Calculated properties

With DFT-r2SCAN, we obtain for a Co dopant on a Ni site (Co_Ni) in Ni2ScSi2 in #139 (25% Co-doped) an electronic density of states near the Fermi level (within about 0.4 eV) of 0.519 states/eV per atom, a spin polarisation of the electronic states near the Fermi level of -0.73 %, a net spin magnetization integrated over the cell of 1.595 Bohr magnetons and a max. atomic spin moment m_s of 1.004 Bohr magnetons. Calculations on MoVC(100) surface in #119 (6.2 Å thick) with DFT-r2SCAN yield an E_surf of 2.3 J/m². Measurements on PdBi2 (C2/m) find a volume of 24.95 Å³/atom (diffraction). With DFT-PBE, we obtain for alpha-PdBi2 in #12 a V/N of 26 Å^3/atom. With DFT (LDA), we obtain for Al4CdZnO8 in #216 a V/N of 10 Å^3/atom. In the lab, bulk HgTe (zincblende, F-43m) shows a band gap of 0.0 eV (298 K, zero-gap, direct). Calculations on the (10-10) surface of cinnabar HgTe in P3121 (10.4 Å film) with HSE06@PBE yield a computed direct band gap of 0.930 eV. With DFT-r2SCAN, we obtain for a neutral Sb monovacancy (V_Sb) (next to 3 Al and 1 B) in AlBSb2 in #160 (simulation box of 28 atoms) a mean outward relaxation of the nearest neighbours around the defect of -0.381 Å and a maximum atomic displacement in the host lattice of 0.624 Å. With DFT-PBEsol, we obtain for europium telluride in #225 a net magnetic moment μ of 3.5 Bohr magnetons per atom. With DFT-PBEsol, we obtain for a film with its surfaces parallel to the (010) planes of Al3Zn2 (slab thickness ca. 14 Å, Miller indices {110} in the underlying cubic lattice, Ga substitution at the outermost Al positions) (remark: doubtful) an electronic density of states near the Fermi level (within about 0.2 eV) of 0.391 states/eV per atom.